LAK on r2SCAN geometries gives an O atom (bonded to 1 Ga and 2 Zn at 1.82 to 1.98 Å) in In-Ga-Zn oxide (amorphous, 1:1:4 metal atomic ratio) (pristine structure from quench run 1) (remark: such values missed their lab check; a learned potential made the glass; the sign means little, as η is near 1) a ¹⁷O NMR quadrupolar coupling parameter C_Q of 4.44 MHz. DFT (r2SCAN) predicts that the recoil ejection of SiF3 from the surface of (100)-oriented Si (2×1 reconstruction, starting termination of one H per dimer atom, subsequent HF uptake of 3.4 nm⁻²) (outward momentum normal to the surface imparted to the entire SiF3 moiety, attached via 1 Si–Si bond with its Si lying 1.08 Å beneath the topmost atom, 1.18 nm² simulation cell, 0 K) (remark: on a coarse k-mesh that may miss the band edges) has a calculated slab Eg before the momentum kick of 1.89 eV. LAK on r2SCAN geometries predicts that an In atom (with a share of the trapped electrons; neighbours O at 2.17, 2.18, 2.23, 2.27 and 2.60 Å; nearest metal Ga at 2.61 Å; 3.3 Å from the defect) at interstitial H (charge -1; as a hydroxyl; nearest metals Ga at 2.3 Å, In at 2.6 Å, In at 2.7 Å, Ga at 2.7 Å and In at 2.9 Å) in In-Ga-Zn oxide (amorphous, 2:2:1 metal atomic ratio) (remark: such values missed their lab check, which had only other elements; a learned potential made the glass; the structure isn't a minimum in HSE06; metals trap two of the electrons, and in HSE06 such forms are almost never as stable as charge +1) has a ¹¹⁵In NMR quadrupolar coupling parameter C_Q of -186 MHz and a ηQ of 0.56. LAK on r2SCAN geometries gives a Ga atom (bonded to 4 O; 3.81 Å from the defect) at an O vacancy holding one H (charge -1; as H on metal; the missing O was bonded to 1 Ga and 2 Zn; nearest metals Ga at 1.8 Å, Zn at 2.0 Å, Zn at 2.7 Å, Ga at 3.0 Å and Ga at 3.3 Å) in a-InGaZnO4 cooled at a rate of 3 × 10¹² K/s (remark: such values missed their lab check; a learned potential made the glass; metals trap two of the electrons, and in HSE06 such forms are almost never as stable as charge +1; includes a lasting rearrangement of the glass) a ⁷¹Ga NMR quadrupolar coupling parameter C_Q of 19.5 MHz. r2SCAN+rVV10 gives the reaction ethanedithiol → C2H5S2* + H* (by S-H scission; ethanedithiol = 1,2-ethanedithiol) on amorphous HfO2 with 6.7 OH per nm² (1.19 nm² cell) (remark: one patch of a glass that a learned potential made) a H–O separation at the saddle point for the bond that forms of 1.26 Å, a S–Hf separation at the saddle point for the bond that forms of 2.77 Å, a dTS(S–H) of the bond cleaved in the reaction of 1.62 Å and a lower bound on the imaginary frequency of the transition state of 601 cm⁻¹. RPBE//rev-vdW-DF2 predicts that the reaction HCOO* → CO2* + H* on Ir(211) (remark: a much lower path may exist) has an activation barrier relative to the adsorbed reactant of 1.01 eV. rev-vdW-DF2 gives cyclo[CH(SiH3)CHCHCHCH] adsorbed on Co/Si-terminated CoSi2(110) a shortest C–Si bond length between adsorbate and surface of 1.97 Å, a shortest C–Co bond length between adsorbate and surface of 2.11 Å, a d(Si–H) in the adsorbate of 1.49 Å, a d(Si–C) in the adsorbate of 1.90 Å and a maximum C-C bond length within the adsorbate of 1.55 Å. rev-vdW-DF2//r2SCAN+rVV10 predicts that the reaction OH* + BuCCH → C6H9* + H2O (BuCCH = 1-hexyne) on SiOCH, modeled as methylated amorphous SiO2 with 2.8 Si-CH3 and 1.4 OH per nm² (1.45 nm² supercell) (remark: not checked against measurements; one patch of a glass that a learned potential made; the slab may have a lower form) has a ΔE_rxn (separated reactants → adsorbed products) of 0.05 eV, a reaction energy from the separated reactants to the separated products of 0.25 eV and a product desorption energy of 0.20 eV. PBE0-D3(BJ) predicts that the gas-phase reaction Hf(NMe2)3(SH) → Hf(NMe2)3 + SH (remark: not checked against measurements) has a bond dissociation energy at 298 K (as an enthalpy) of 416.1 kJ mol⁻¹ and a molar reaction entropy Δ_rS_m at 298 K and 1 bar of 144 J/(mol K). rev-vdW-DF2 predicts that the SiH4/Ru(10-11) adsorption system (remark: some starts fell apart, so it may be short-lived) has a ZPE change on adsorption of -0.05 eV, a net atoms-in-molecules (AIM) charge of the adsorbate of 0.03 e, an adsorbate-induced work function change, one adsorbate per 0.93 nm² of -0.05 eV and a highest unscaled harmonic adsorbate frequency ω_max of 2116 cm⁻¹. r2SCAN + T-matrix and Boltzmann transport predicts that the As(O) defect in MgO (magnesium monoxide) in Fm-3m (defect conc. 1E20/cm3, q = +1, 2 unpaired e⁻, excl. free-carrier scattering) (remark: this method missed its lab check on dopants that give free carriers; the defect's scattering is probably a little low; leaves out scattering by the defect's spin or reorientation) has a defect contribution to the mean phonon scattering rate at 2 THz of 2.0 ns⁻¹, a defect contribution to the mean phonon scattering rate at 3 THz of 14 ns⁻¹, a defect contribution to the mean phonon scattering rate at 4 THz of 220 ns⁻¹, a defect contribution to the mean phonon scattering rate at 6 THz of 210 ns⁻¹, a defect contribution to the mean phonon scattering rate at 8 THz of 210 ns⁻¹ and a defect contribution to the mean phonon scattering rate at 12 THz of 270 ns⁻¹. RPBE gives a single W adatom on W(110) with Cu in a quarter of its top layer (remark: not checked against measurements; the added element's arrangement is assumed) a surface migration energy by the hopping mechanism, easiest direction of 1.286 eV and an Ea (exchange mechanism, adatom with surface atom) of 0.946 eV. rev-vdW-DF2//r2SCAN+rVV10 predicts that the reaction GaCl3 → GaCl2* + Cl* at a full inhibitor layer of (dimethylamino)trimethylsilane (bound by SiMe3(NMe2) → SiC5H14N* + ½ H2; 2.0 per nm²) on clean Mo(110) surface (1.54 nm² supercell) (remark: not checked against measurements; other bonds change too; the inhibitors move aside, over an unknown barrier) has a ΔE_rxn (separated reactants → adsorbed products) of -4.11 eV. RPBE-D3//r2SCAN+rVV10 gives InMe3 adsorbed on Ge(100)-(2×1), with one OH and one H on each dimer, and every OH on the same side of the row (coverage 0.78 per nm², reacted: split into InC2H6 (on O) and CH3 (on Ge), 1 In-C bond opened) (remark: not checked against measurements; other products may be lower) an adsorption energy of the reacted state relative to the gas-phase molecule (negative if exothermic) of -1.19 eV. DFT (PBEsol) gives the Pd vacancy on the Pd/Si-terminated (10-10) surface of Fe2P-type Pd2Si (unreconstructed, termination with the lowest surface energy) (remark: the same calculation in r2SCAN missed its lab check on pure metals' adatoms; the crystal distorts easily, so it may depend on the cell) an activation energy for migration along [001] of 0.66 eV and a total activation energy of diffusion (E_form + E_mig) in the [001] direction, stoichiometric crystal at 300 °C of 1.05 eV. B2GP-PLYP-D3(BJ)//ωB97X-D3(BJ) predicts that the gas-phase ion-pair formation e⁻ + InMe(NHtBu) → In(NHtBu)⁺ + CH3⁻ + e⁻ (remark: not checked against measurements) has an Eth (thermochemical, 0 K) of 7.88 eV. In experiments on Al3Sc (Pm-3m), a = 4.103 Å (L12 ordered cubic, 300 K). DFT (r2SCAN) gives Al3Sc (scandium trialuminide) in Pm-3m (L12 structure) a unit-cell parameter a of 4.083 Å. DFT (PBEsol) predicts that the Mg(Ga) defect in monoclinic gallium sesquioxide (octahedral Ga site, -1 charge state) has a nearest-neighbor Mg–O distance of 2.00 Å, a bond-stretching force constant k between Mg and its nearest O neighbor of 4.6 eV/Å², an interatomic distance r(Mg–O) to the 2nd through 3rd closest O atoms of 2.03 Å, a bond-stretching force constant between magnesium and each of its 2nd to 3rd closest oxygen atoms of 3.9 eV/Å², a distance between Mg and its 4th closest O neighbour of 2.08 Å and a k_stretch(Mg–O) for the 4th nearest O of 2.5 eV/Å². RPBE//rev-vdW-DF2 predicts that the decomposition of adsorbed Al(acac)Cl2 to adsorbed AlCl2 and an adsorbed acetylacetonate ligand on the Al/Ir-terminated (110) surface of IrAl (acac: acetylacetonate) (remark: the reactant is unbound in this method, so this means little) has an activation barrier relative to the adsorbed reactant of 0.40 eV. transition-state theory on PBE0-D3(BJ) gives the gas-phase reaction AlH2Ph → AlH + C6H6 (remark: not checked against measurements) a log10[k∞(200 °C)/s⁻¹] of -17.3, a log10[k∞(300 °C)/s⁻¹] of -11.9 and a log10[k∞(400 °C)/s⁻¹] of -8.1. DFT (PBEsol) gives polar orthorhombic (Pca21) HfO2 with Ti on 6.25% of the cation sites ((001) film at -2% biaxial strain, one quasi-random Hf30Ti2O64 cell, uniform polarization reversal through the tetragonal structure) (remark: not checked against measurements) a ferroelectric switching barrier of 86.7 meV per formula unit, a reaction energy of polarization switching, E_final − E_initial, without dopant rearrangement of 2.0 meV per formula unit and a Psp (half the switching charge along c) of 61.6 μC/cm². DFT (PBEsol) predicts that planar-constrained hexagonal h-ZnO with 33.3% of the cations replaced by Mg (epitaxially strained to the (0001) plane of the wurtzite phase at -1% biaxial strain, single Zn32Mg16O48 SQS) (remark: not checked against measurements) has an energy referenced to the wurtzite film of 253.3 meV per formula unit. ωB97M-V//ωB97X-D3(BJ) gives the gas-phase dissociative ionization e⁻ + Ti(NCO)(OMe)3 → Ti(OMe)3⁺ + NCO + 2 e⁻ (remark: not checked against measurements) an Eth (thermochemical, 0 K) of 10.98 eV. RPBE//rev-vdW-DF2 predicts that the reaction Co(PF2)(PF3)* → Co(PF3)* + PF2* on Al/Co-terminated CoAl(110) (remark: this method puts whole depositions too far uphill) has a ΔE_rxn (species adsorbed separately) of 0.10 eV. transition-state theory on optB88-vdW//r2SCAN+rVV10 (no better than guessing on published processes) gives the initial uptake of bis(cyclopentadienyl)ruthenium after the inhibitor butylphosphonic acid (100 Pa; a layer with a one-molecule gap in each cell wherever it stays) on bare Ru(0001) vs. a-SiO2 (4.1 OH/nm²) (precursor partial pressure 10 Pa) (remark: r2SCAN+rVV10 missed its lab check on sticking probabilities; first steps on ideal surfaces, not a film's selectivity; one patch of a glass that a learned potential made; the slab has a lower form; this approach missed its lab check on selectivity; uptake on Ru(0001) is rough) a log10 uptake rate on Ru(0001) minus log10 uptake rate on SiO2 at 250 °C of -3.6. ωB97X-D3(BJ) gives gaseous GeHFCl2⁺ (doublet, cation of: dichlorofluorogermane) a Ge–H distance of 1.509 Å, a Ge–F distance of 1.683 Å, a distance between the central Ge atom and a coordinating Cl atom of 2.171 Å, a θ_Cl-Ge-Cl of 76 degrees, an angle Cl-Ge-F of 109 degrees and an angle Cl-Ge-H of 118 degrees. B2GP-PLYP-D3(BJ)//ωB97X-D3(BJ) predicts that the gas-phase dissociative electron attachment e⁻ + MoEtCl4 → MoCl4⁻ + C2H5 (remark: not checked against measurements) has an Eth (thermochemical, 0 K) of -1.60 eV. transition-state theory on optB88-vdW//r2SCAN+rVV10 gives tetrakis(dimethylamido)hafnium adsorbed on a full inhibitor layer of pyridine (bound by pyridine → C5H4N* + H*; 3.8 per nm²), less one molecule per cell, on bare (001) face of TiSi2 in the C54 structure (Strukturbericht notation) (1.57 nm² surface unit cell, gas-phase pressure of 10 Pa) (remark: not checked against measurements; the slab has a lower form; with estimated vibrations) a lg θeq for molecular adsorption at 250 °C, with no reactions considered of -4.9. ωB97M-V/SMD//B3LYP-D4 gives the first intermediate in the aqueous cleavage of the Sn-O bond of Sn(OH)3-OSn(OH)3 (a cluster model of SnO2) by F⁻ (1 further explicit water, etchant at 1 mol/L, a path on which the metal first binds the new group; at this point: with the bond whole and a new group other than water on the metal) a Wiberg bond order between the central Sn and the leaving O of 0.65, a charge of the central Sn in Knizia's intrinsic atomic orbital scheme of 2.00 e, a leaving-oxygen IAO charge of -1.05 e and a WBI(Sn–F, new bond) of 0.44. r2SCAN+rVV10 predicts that rutile TiO2–HfO2 with (101) superlattice ordering (unstressed stack of alternating 1- and 1-cation-plane slabs, Pc space group, ideal rutile coordinate system) (remark: not checked against measurements; the cell is polar, so this may be a frozen ferroelectric's response; undoped rutile TiO2 comes out much too soft) has a point-charge polarization with formal ionic charges of 14.4 μC/cm². rev-vdW-DF2 gives W(CH2)(CH3)5 surface species on an WSi2(112) slab (tetragonal, Si-terminated) (remark: some starts fell apart, so it may be short-lived) a net atoms-in-molecules (AIM) charge of the adsorbate of -0.70 e, an adsorbate-induced work function change, one adsorbate per 1.24 nm² of -0.18 eV and a highest unscaled harmonic adsorbate frequency ω_max of 3047 cm⁻¹. HISS + one-dimensional multiphonon theory with HSE06 coupling predicts that the Ag(Ti) defect in rutile titanium(IV) oxide (overall spin moment 0 μB when the defect charge is +1, 1 μB when it is 0) (remark: the same atoms are lower as another defect; depends on the cell's size; from an extrapolated curve; other routes probably dominate; such values missed their lab check badly, and real capture can be far faster) has a direct multiphonon electron capture cross-section at 300 K, charge state +1 of 1.2e-24 cm².